Computed values

According to r2SCAN, HgBeTe2 [I-42d] (remark: without LO-TO splitting) has a highest-frequency Γ mode without LO–TO splitting of 446 1/cm. According to r2SCAN, potassium hexafluorocobaltate(III) [Fm-3m] (remark: without LO-TO splitting) has a highest-frequency Γ mode without LO–TO splitting of 581 1/cm. Experimentally, Cs2GeF6 (Fm-3m) has a highest zone-centre phonon of 614 cm⁻¹ (powder, Raman). At the r2SCAN level, Cs2GeF6 [Fm-3m] (remark: without LO-TO splitting) shows a highest-frequency Γ mode without LO–TO splitting of 598 1/cm. Measurements on Cs2SiF6 (Fm-3m) find a highest zone-centre phonon of 723 cm⁻¹ (powder, infrared absorption in Nujol mull). At the r2SCAN level, Cs2SiF6 [Fm-3m] (remark: without LO-TO splitting) shows a highest-frequency Γ mode without LO–TO splitting of 718 1/cm. At the r²SCAN+rVV10 level, Ca2BiCl [R-3m] (remark: without LO-TO splitting) shows a highest-frequency Γ mode without LO–TO splitting of 203 1/cm. According to r²SCAN+rVV10, Cd3BeTe4 [P-43m] (remark: without LO-TO splitting) has a highest-frequency Γ mode without LO–TO splitting of 394 1/cm. At the r2SCAN level, lithium hexafluorostannate [P-31m] (remark: without LO-TO splitting) shows a highest-frequency Γ mode without LO–TO splitting of 572 1/cm.